With r2SCAN meta-GGA, we obtain for the point defect O_{i} in Sc4HfN5 (space group Immm) an O–host binding energy for a single guest atom of 0.05 eV, a volume change on inserting one O atom of 13.4 Å^3 and a net cell magnetic moment change ΔM for one added O atom of 0.00 Bohr magnetons.

With r2SCAN meta-GGA, we obtain for Co3Ni (space group P63/mmc) a Wulff shape elongation of 1, a flatness of the minimum-surface-energy crystal shape of 1, a percentage of total facet area from the dominant form in the equilibrium morphology of 41 %, an area-weighted mean surface energy from the Wulff construction of 2.52 J m⁻², a formation energy E_f of 5 nm NPs of 0.190 eV atom⁻¹ and a Wadell sphericity of the Wulff polyhedron of 0.95.

With r2SCAN meta-GGA, we obtain for SrGe7P10 (space group P1) a density ρ of 3.82 g/cm³, a formation energy ΔEcp relative to the most competing phases of 43 meV/atom and a cohesive energy per atom of 3.65 eV atom⁻¹.

Calculations on Cd3ZnTe4 (space group I-42m) with r2SCAN+rVV10 yield a Wulff shape elongation of 1, a flatness of the minimum-surface-energy crystal shape of 1.009, a percentage of total facet area from the dominant form in the equilibrium morphology of 65 %, an area-weighted mean surface energy from the Wulff construction of 0.39 J m⁻², a formation energy E_f of 5 nm NPs of -0.412 eV atom⁻¹ and a Wadell sphericity of the Wulff polyhedron of 0.91.

With GGA-PBEsol, we obtain for SrTi2Bi2O (space group P4/mmm) a density ρ of 7.65 g/cm³, a formation energy ΔEcp relative to the most competing phases of 46 meV/atom and a N(EF) of 0.60 per eV per atom.

Calculations on a (201)-oriented surface of Ti3B2 (space group P4/mbm) with r2SCAN meta-GGA yield a surface energy of 2.5 J m⁻².

Calculations on Fe5GaAl4 (space group Pmmm) with r2SCAN meta-GGA yield a largest site-resolved magnetic moment of 2.29 Bohr magnetons, a saturation magnetic polarisation Js of 0.00 T, an absolute value of the spin polarization at EF of 0.00 % and an energetic preference for ferromagnetism over the lowest-lying alternative ordering of -53 meV per magnetic atom.

Calculations on Rh3InSnSe2 (space group R-3m) with r2SCAN meta-GGA yield an electronic contribution to the dielectric constant from r2SCAN of 33.75.

With r2SCAN meta-GGA, we obtain for the (100) surface of CdZn4S5 (space group Cmc21) a valence band maximum below the vacuum level of 6.3 eV.

Calculations on a (101)-oriented surface of ScNiP (space group Pnma) (no spin) with r2SCAN meta-GGA yield an E_vac − EF of 3.1 eV.

Calculations on Lu2Mo4O15 (space group P21/c) with r2SCAN+U yield a mean atomic volume of 15 Å³ per atom.

Calculations on the point defect V_{Sr}^0 in Sr4Pd3Zn (space group Pmm2) (Sr-rich) with r2SCAN+rVV10 yield a ΔEf of 1.9 eV.

With r2SCAN+rVV10, we obtain for the (102) surface of SrYPd2 (space group P4/mmm) an E_vac − EF of 2.9 eV.

Calculations on inverse perovskite Ti3InC with r2SCAN meta-GGA yield a shear modulus of elasticity of 99 GPa and an elastic modulus of 245 GPa.

With r2SCAN, harmonic, we obtain for NbS (space group P-6m2) a lowest zone-center optical phonon frequency from r2SCAN (imaginary modes shown as negative) of 355 cm⁻¹, a highest Γ-point phonon frequency without LO-TO splitting (r2SCAN) of 365 cm⁻¹, a softest cell-doubling zone-boundary phonon in r2SCAN (imaginary frequencies given as negative) of 114 cm⁻¹, a r2SCAN most negative phonon frequency (0 if no imaginary modes) of 0 cm⁻¹, a maximum phonon frequency (r2SCAN) of 387 cm⁻¹ and a first moment of the normalized r2SCAN phonon density of states of 247 cm⁻¹.

With the study of a defect (r2SCAN, against HSE06's band edges), we obtain for the point defect Li_{i} in Pb3O4 (space group P42/mbc) a mid-gap defect formation energy in the most favourable chemical-potential limit of 0.57 eV and an interstitial formation energy at mid-gap (elemental reference) of -2.26 eV.

With DD-RSH-CAM, we obtain for hexagonal Al4SiC4 a calculated energy by which the lowest direct gap exceeds the band gap with the DD-RSH-CAM functional of 0.73 eV.

Calculations on a (100)-oriented surface of tetragonal TmAgTe2 with r2SCAN+rVV10 yield a surface energy of 0.6 J m⁻².

Calculations on Ba2Y2O5 (space group C2/m) (carriers: electrons) with HSE06 with spin-orbit coupling where it matters, at 300 K yield a conduction-band DOS effective mass from HSE06 of 1.13 mₑ.

With r2SCAN+rVV10, we obtain for BaSe3 (space group P-421m) a formation enthalpy of -1.3 eV atom⁻¹.

With r2SCAN meta-GGA, we obtain for CoBe3 (space group I4/mmm) a mean atomic volume of 8 Å³ per atom.

With r2SCAN meta-GGA, we obtain for the (11-20) surface of Co2AlSi2 (space group P-3m1) (remark: on (11−20), next to Al and Co) a final-state energy for H2 dissociation onto adjacent sites (r2SCAN) of -1.00 eV.

Calculations on LiCaAlF6 (space group P-31c) with PBE0 yield a calculated electronic band gap of 10.9 eV. Experimentally, it has an optical gap of 11.07 eV (VUV absorption edge at 112 nm).

Calculations on Hf3TiN2 (space group Pm) with r2SCAN meta-GGA yield a shear modulus of elasticity of 108 GPa and an elastic modulus of 275 GPa.

Calculations on a (103)-oriented surface of BeGa2S4 (space group I-42m) with r2SCAN meta-GGA yield a surface energy of 0.5 J m⁻².

Calculations on Tl9SbTe6 (space group I4) with HSE06 hybrid DFT yield a calculated electronic band gap of 0.7 eV.

With G0W0 with spin-orbit coupling, we obtain for olivine-type Li2ZnBr4 a calculated electronic band gap of 6.3 eV.

With r2SCAN meta-GGA, we obtain for Ca3Ni8Pt (space group R-3m) a formation enthalpy of -0.3 eV atom⁻¹.

Calculations on YTaN2 (space group R-3m) with r2SCAN meta-GGA yield a magnetic moment of 0.0 μ_B/atom.

Calculations on V6CoRh (space group Pm-3) with r2SCAN meta-GGA (remark: the magnetic order is undecided) yield a magnetic moment of 0.0 μ_B/atom.

With r2SCAN+rVV10, we obtain for BaAu (space group Pnma) a density ρ of 8.52 g/cm³, a formation energy ΔEcp relative to the most competing phases of -35 meV/atom, a cohesive energy per atom of 3.77 eV atom⁻¹ and a N(EF) of 0.64 per eV per atom.

With r2SCAN meta-GGA, we obtain for the (11-23) surface of HfRe2 (space group P63/mmc) a surface energy of 3.2 J m⁻².